crystal & space group & case & experimental value & functional & remark & result \\
\hline
orthorhombic calcium chromium oxide Ca2Cr2O5 & Pbam, #55 & +2% biaxial strain in the (001) plane & - & GGA-PBEsol & not the ground state & volume 12 Å³ per atom \\
Mn2As & P4/nmm & - & Mn2As (tetragonal): ordered moment = 3.5 μB (powder, for Mn, Mn(II) site, neutron diffraction) & RPBE & - & density of states within about 0.4 eV of the Fermi level 0.881 states/eV per atom; largest spin moment on one atom 2.473 μB \\
trigonal Sc2Ge2Se5 & P-3m1, #164 & - & - & vdW-DF-C09 & - & theoretical smallest direct gap 0.895 eV \\
tetragonal titanium sulfide TiS2 & I-42d, #122 & - & TiS2 (C2/m): volume = 39.12 Å³/atom (diffraction) & PET-OMat-S+D3(BJ) (machine-learned potential) & - & volume 23 Å³ per atom \\